We ran HSE06 hybrid DFT on Rb3Mg3CH3Cl8 (Pmm2) and found that its calculated E_gap is 4.6 eV.
When SnO(SO4) (C2/c) is calculated with HSE06 hybrid DFT, the calculated E_gap is 4.9 eV.
When ZnNiIn4Al4F30 (P-1) is calculated with HSE06 hybrid DFT, the calculated E_gap is 2.9 eV.
When LiMgZr2Pd2 (P4mm) is calculated with r2SCAN meta-GGA, the calculated E_gap is 0.0 eV.
When LaCl3 (P63/m) is measured, the optical gap is 6.53 eV (10 K, luminescence excitation spectrum). We ran HSE06 hybrid DFT on lanthanum chloride (LaCl3) (Cmcm) and found that its calculated E_gap is 5.0 eV.
When HgBeTe2 (P-42c) is calculated with r2SCAN+rVV10, the calculated E_gap is 1.1 eV.
We ran r2SCAN+rVV10 on Mg2InPSe2 (P63mc) and found that its calculated E_gap is 2.1 eV.
We ran HSE06 hybrid DFT on Cr3Nb9S16 (P21) and found that its calculated E_gap is 0.2 eV.
When CuBe2GaTe4 (Pc) is calculated with HSE06+D3, the calculated E_gap is 1.6 eV.
Measurements on W (phase not stated) find a band gap of 0 eV (a metal, no gap). When W (P63/mmc) (no spin) is calculated with r2SCAN meta-GGA, the calculated E_gap is 0.0 eV.
We ran HSE06 hybrid DFT on cesium magnesium phosphate (CsMgPO4) (Pnma) and found that its calculated E_gap is 6.2 eV.
We ran DD-r2SCANH with spin-orbit coupling on Pb2BeSi2O7 (P-421m) and found that its calculated E_gap is 5.2 eV.
We ran r2SCAN meta-GGA on PbYIn9Hf(BO3)12 (P3) and found that its calculated E_gap is 2.9 eV.
We ran r2SCAN meta-GGA on YPd5Hg4 (Cmmm) and found that its calculated E_gap is 0.0 eV.
When Mg4ZnO5 (I4/m) is calculated with DD-r2SCANH with spin-orbit coupling, the calculated E_gap is 7.0 eV.
When Ca2Ag2InV3O12 (Cc) is calculated with r2SCAN meta-GGA, the calculated E_gap is 2.5 eV.